DFT results

| formula | symmetry | case | theory | remark | theoretical band gap [eV] | expt. |
|---|---|---|---|---|---|---|
| Nb2O4Se | C2/m | at 6 GPa | WC | - | 0.00 | - |
| Pb2TiZrO6 | P4/mmm | - | WC | - | 1.65 | - |
| RuIrO4 | Cmmm | - | MS2 | - | 0.00 | - |
| CrC | P-6m2 | on the lattice of WC | PBE | - | 0.00 | - |
| NiSi | Pmmn | +3.6% uniaxial strain along [010] | r²SCAN+rVV10 | - | 0.00 | unstrained NiSi (Pnma): band gap 0 eV (a metal, no gap) |
| Tl3PBr6 | Fm-3m | - | B3LYP | - | 1.64 | - |
| half-Heusler LuNiBi | F-43m | - | PBEsol | doubtful: the gap is so narrow that the bands may be crossed or inverted | 0.11 | - |
| Au4In2Pd3Sb3 | P3m1 | - | vdW-DF | - | 0.00 | - |
| Li4SrN2 | I41/amd | -1.5% biaxial strain in the (001) plane, other dimensions held | PBEsol | - | 1.04 | - |
| OsSnSe | Pmn21 | - | GW (G0W0 from PBE) | - | 0.85 | - |
| InSb | P6_3mc | on the lattice of GaSb | PBE | - | 0.50 | unstrained InSb (ZnS type, F-43m): band gap 0.17 eV (298 K) |
| B6P | R-3m | - | HSE06@PBE | - | 3.25 | band gap 3.4 eV (rhombohedral, 298 K, indirect) |
| CsNaF2 | R-3m | - | HSE06@PBE | - | 7.52 | - |
| GeSi13 | R3 | - | rev-vdW-DF2 | - | 0.57 | - |
| Tl3GeF7 | P4/mbm | +1.6% biaxial strain in the (001) plane, other dimensions held | r²SCAN | - | 3.97 | - |
| In3NP2 | P3m1 | - | PBE0 | - | 0.00 | - |
| Hf3ZrO8 | P-4m2 | - | HSE06@PBE | - | 6.34 | - |
| HfTiN2 | C2 | -2.4% biaxial strain in the (001) plane | r²SCAN | - | 0.00 | - |
| Sn2Ge3SiN8 | Pm | +1% biaxial strain in the (001) plane | PBE | - | 1.13 | - |
| GeSi4 | R3m | - | HSE06 | - | 1.07 | Si0.8Ge0.2 (alloy, amorphous): optical gap 1.62 eV (film, hydrogenated (a-Si1-xGex:H), glow discharge) |
| In3GaSb2P2 | Cmm2 | at 4 GPa | PBE | - | 0.00 | - |
| In5GaAl2As6Sb2 | Pm | - | LDA | - | 0.00 | - |
| HfZrGe2O8 | P2 | +1% biaxial strain in the (100) plane, other dimensions held | HSE06@PBE | - | 5.30 | - |
| AgNaO | P4/nmm | - | HSE06 | - | 0.57 | - |
| Sc4InN5 | I4/m | - | HSE06 | - | 1.98 | - |
| EuAu2Sn | Fm-3m | +1.2% biaxial strain in the (110) plane | PBEsol | - | 0.00 | - |
| NdNi2Si2 | I4/mmm | - | PBEsol | - | 0.00 | - |
| KGaSSe | - | 2D slab | HSE06 | - | 0.00 | - |
| PbZnO2 | P4mm | +2.4% uniaxial strain along [110], other dimensions held | HSE06@PBE | - | 2.91 | - |
| Hf2SnSiO8 | P-1 | -1% biaxial strain in the (010) plane | PBEsol | - | 3.02 | - |
| Sc2AlGa3N6 | Cm | - | HSEsol | - | 3.07 | - |
| SnGe3 | P3m1 | +1.2% uniaxial strain along [0001] | PBEsol | - | 0.00 | - |